DFT results

r²SCAN+SOC gives hexagonal Mo3N4Nb in P-6m2 a heat of formation of -0.69 eV/atom. PBEsol predicts that hcp Mg in P63/mmc has a mean atomic volume of 22.5 Å³ per atom. When Mg (P63/mmc) is measured, the volume is 23.79 Å³/atom (diffraction). optB88-vdW predicts that hexagonal C2HfTa in P-6m2 has a density of states N(E) averaged over approximately EF ± 0.2 eV of 0.286 states/eV per atom and an average vF of 6.066 10⁵ m/s. GFN1-xTB (tight binding) predicts that zinc-blende AsGa ((001) biaxial strain, ε = +1.2%) has an E_strained − E_unstrained of 1.657 meV/atom and an average in-plane stress (σxx + σyy)/2 (tensile > 0) of 0.937 GPa. PBE0@PBE gives hexagonal NaNbS2 in P63/mmc ([0001] axis strained by -1.5%, remaining dimensions unchanged) a theoretical bandgap of 1.67 eV. PBE predicts that CaNiBN in P4/nmm has a mean atomic volume of 11.9 Å³ per atom. PBEsol predicts that orthorhombic PdSr in Cmcm has a heat of formation of -0.54 eV/atom. PET-OMAD-S (machine-learned potential) gives halite (ClNa) (at 2 GPa) a mean atomic volume of 20.6 Å³ per atom. In the lab, ClNa (Fm-3m) at ambient pressure shows a volume of 22.43 Å³/atom (298 K, diffraction). PBEsol predicts that rhombohedral ordered Sc0.5Ga0.5N in R-3m has a density ρ of 5.762 g/cm^3, an average nearest-neighbor distance of 2.163 Å, a unit-cell edge length a of 3.090 Å, a cell parameter along the c axis of 29.83 Å and an avg. NN distance at the Ga site (6 neighbors) of 2.148 Å. r2SCAN predicts that trigonal MoP3TaW in P3m1 has a heat of formation of -0.70 eV/atom. MACE-MPA-0 (machine-learned potential) predicts that tetragonal CaNi2Si2 in I4/mmm has a heat of formation of -0.64 eV/atom. PBE gives hexagonal SeV in P63/mmc (lattice parameters set to NiSe values) a density of states N(E) averaged over approximately EF ± 0.2 eV of 0.992 states/eV per atom, an average vF of 2.939 10⁵ m/s, a spin polarization near EF of 35.95 % and a maximum local spin moment of 1.414 Bohr magnetons. PET-OMAD-S (machine-learned potential) predicts that CaIrSi3 in I4mm (remark: without LO-TO splitting) has a highest optical phonon frequency at Γ of 391 cm^-1. WC predicts that B4 MgS has a mean atomic volume of 23.1 Å³ per atom. Experimentally, MgS (Fm-3m) has a volume of 17.61 Å³/atom (diffraction). LDA gives rock-salt PbSe in Fm-3m ((001) biaxial strain, ε = +1.5%) (remark: doubtful: the gap is so narrow that the bands may be inverted) a mh* (harmonic average over directions) of 0.102 m0. As measured, unstrained PbSe (Fm-3m) has a hole mass of 0.34 m_e (300 K). PET-MAD-S 1.6 (machine-learned potential) predicts that trigonal BeS2Zn in P3m1 (remark: without LO-TO splitting) has a highest optical phonon frequency at Γ of 580 cm^-1.